Calculated properties

B4P2BiSb (P-4m2)
functional: PET-OMAD-S (machine-learned potential)
softest optical mode frequency at q = 0 (negative if unstable): 82.39 1/cm

KHF2 (potassium bifluoride) (R-3m)
functional: vdW-DF
cell volume per atom: 18.0 Å^3/atom
measured: KHF2 (I4/mcm): volume 13.68 Å³/atom (diffraction)

2H-NbS2 (P63/mmc), +2.4% biaxial strain in the (0001) plane, other dimensions held
functional: DFT (LDA)
density of states N(E) averaged over approximately EF ± 0.2 eV: 0.944 states/eV per atom
energy relative to the unstrained structure: 15.36 meV per atom
half-trace of the in-plane stress tensor (compression negative): 5.847 GPa

Si (C2/m), at 2 GPa
functional: SCC-DFTB (tight binding)
computed Eg: 1.29 eV
measured: Si (α) at ambient pressure: band gap 1.1 eV

SnPbTe2 (R-3m)
functional: DFT-HSE06
computed minimum vertical band gap: 0.719 eV

LaAu2Si2 (Fmmm)
functional: PET-OMat-S (machine-learned potential)
cell volume per atom: 19.8 Å^3/atom
measured: LaAu2Si2 (I4/mmm): volume 19.15 Å³/atom (diffraction)

ScAlO3 (scandium aluminate) (P2_1/m), +3% isotropic strain within the (100) plane
functional: r2SCAN+D3(BJ)-ATM
energy relative to the unstrained structure: 16.46 meV per atom
half-trace of the in-plane stress tensor (compression negative): 7.360 GPa

MoPt2-type VNi2, (001) in-plane biaxial strain of -2.4%, no out-of-plane cell relaxation
functional: DFT-HSE06
density of states N(E) averaged over approximately EF ± 0.2 eV: 0.540 states/eV per atom
average band velocity magnitude at EF: 5.419 10⁵ m/s
energy relative to the unstrained structure: 23.36 meV per atom
half-trace of the in-plane stress tensor (compression negative): -15.17 GPa